hybrid DFT (HSE06) predicts that Cu7 Ga1 in #225 has a volume of 12.3 Å³/atom.

WC predicts that CdPb2S3 in Immm (+0.8% biaxial strain in the (001) plane) has a volume of 24.3 Å³/atom.

DFT (PBEsol) predicts that Au2 Ca1 in #74 has a volume of 21.7 Å³/atom. Experimentally, it has a volume of 21.88 Å³/atom (diffraction).

MACE-MPA-0 (machine-learned potential) predicts that Ni4 Re1 Sc1 in #216 has a volume of 12.9 Å³/atom.

DFT (PBEsol) predicts that Cu1 Ni1 Sb2 Sr2 in #187 ((0001) in-plane biaxial strain of -2.4%) has a volume of 24.2 Å³/atom.

DFT (PBEsol) gives Sc2 Se1 Si1 in #166 a volume of 19.8 Å³/atom.

r²SCAN+SOC predicts that Pb1 Se2 Zn1 in #8 has a volume of 29.0 Å³/atom.

DFT (r2SCAN) predicts that I5 Li1 Sn2 in #5 (+2% [100] uniaxial strain) has a volume of 40.6 Å³/atom.

DFT (PBEsol) predicts that Al3 Cu2 Nb1 in #123 has a volume of 14.0 Å³/atom.

PET-MAD-S 1.6 (machine-learned potential) gives Al5 Cu1 Pt4 in #83 (remark: doubtful: it relaxed to a cell whose proportions differ from the given one's by over 8%) a volume of 14.2 Å³/atom.

HSE06+D3(BJ) predicts that Mo1 Nb3 S8 in #160 ((0001) in-plane biaxial strain of +3%) has a volume of 18.4 Å³/atom.

DFT (PBEsol) predicts that Lu2 Rh2 Sb1 in #71 has a volume of 19.7 Å³/atom.

DFT (PBEsol) predicts that Ga1 Ni2 in #140 (under 8 GPa) has a volume of 11.5 Å³/atom.

DFT (r2SCAN) gives glaserite-type K3LuV2O8 a volume of 15.9 Å³/atom. As measured, it has a volume of 16.07 Å³/atom (293 K, diffraction).

rev-vdW-DF2 gives Hf2 S1 Se2 Te1 in #156 a volume of 26.0 Å³/atom.

r²SCAN+D3(BJ) predicts that Ba2 Cu1 Ir1 in #160 (under 2 GPa) has a volume of 31.5 Å³/atom.